At the optB88-vdW level, hexagonal LuNiPb (space group P6_3mc) (at 2 GPa) shows a mean density of states in a window of roughly ±0.2 eV centred on EF of 0.745 states/eV per atom. At the r2SCAN level, cubic ScCuZnAl (space group F-43m) shows a mean density of states in a window of roughly ±0.2 eV centred on EF of 0.267 states/eV per atom, a mean Fermi speed of 8.671 10⁵ m/s, a Hill-averaged shear modulus GH of 54.46 GPa, a VRH Young's modulus of 139.7 GPa, an elastic constant C11 of 150.2 GPa and an elastic constant C12 of 85.26 GPa. According to mBEEF, hexagonal LuAg2 (space group P6/mmm) has a mean density of states in a window of roughly ±0.2 eV centred on EF of 0.570 states/eV per atom and a mean Fermi speed of 6.276 10⁵ m/s. According to PBEsol, tetragonal LaPd2SbAs (space group P4/nmm) has a mean density of states in a window of roughly ±0.2 eV centred on EF of 0.330 states/eV per atom. According to optPBE-vdW, tetragonal Ba2MgCd4Al3 (space group P-4m2) has a mean density of states in a window of roughly ±0.2 eV centred on EF of 0.613 states/eV per atom. According to r2SCAN, CrRhAs (space group P-62m) (spins up-up-down) has a mean density of states in a window of roughly ±0.2 eV centred on EF of 0.494 states/eV per atom, a spin polarization ratio near the Fermi energy of -5.14 %, a largest atomic spin magnetic moment of 3.354 μB and a relative energy (ferromagnetic start = 0) of 37.36 meV per Cr atom. In experiments on CrRhAs (P-62m), the ordered moment is 2.21 μB (for Cr, 3.5 K, neutron powder diffraction). At the HSE06 level, hexagonal La2GaAl2Ge (space group P-6m2) shows a mean density of states in a window of roughly ±0.2 eV centred on EF of 0.345 states/eV per atom. According to PBEsol+SOC, rhombohedral PtAu (space group R-3m) has a mean density of states in a window of roughly ±0.2 eV centred on EF of 0.569 states/eV per atom. According to r2SCAN+rVV10, rhombohedral Ga5N4Sb (space group R3m) has a mean density of states in a window of roughly ±0.2 eV centred on EF of 0.124 states/eV per atom. At the LDA level, tetragonal Au2AgSb (space group P4/mmm) shows a mean density of states in a window of roughly ±0.2 eV centred on EF of 0.319 states/eV per atom and a mean Fermi speed of 10.02 10⁵ m/s. At the PBEsol level, tetragonal Al5SiS4 (space group I4/m) shows a mean density of states in a window of roughly ±0.2 eV centred on EF of 0.265 states/eV per atom. At the LDA level, tetragonal Cs2MoBr5I (space group I4mm) shows a mean density of states in a window of roughly ±0.2 eV centred on EF of 0.697 states/eV per atom, a spin polarization ratio near the Fermi energy of 100 % and a largest atomic spin magnetic moment of 1.611 μB.